rhombohedral TlSe in R-3m | r2SCAN meta-GGA | cell volume per atom: 28.0 A^3/atom [lab value: TlSe (I4/mcm): volume 28.02 Å³/atom (diffraction)]